Compound  Symmetry  Case  Theory  Remark  Result  measured
Cd<sub>5</sub>SeTe<sub>4</sub>  R3m  -  Stillinger-Weber (force field)  without LO-TO splitting  highest zone-center phonon 234 cm⁻¹  -
Eu<sub>2</sub>Pd<sub>5</sub>AlSi<sub>4</sub>  Pmmm  -  PBE+U  -  volume 17.7 Å³ per atom  -
rutile MgF<sub>2</sub>  P4<sub>2</sub>/mnm  under uniaxial strain of -3% in the [100] direction  WC  -  volume 11.1 Å³ per atom  unstrained MgF2 (P42/mnm): volume = 10.87 Å³/atom (diffraction)
GaBNP  P3m1  at the lattice parameters of AlBNP  LDA  -  density of states within about 0.2 eV of the Fermi level 0.209 states/eV per atom  -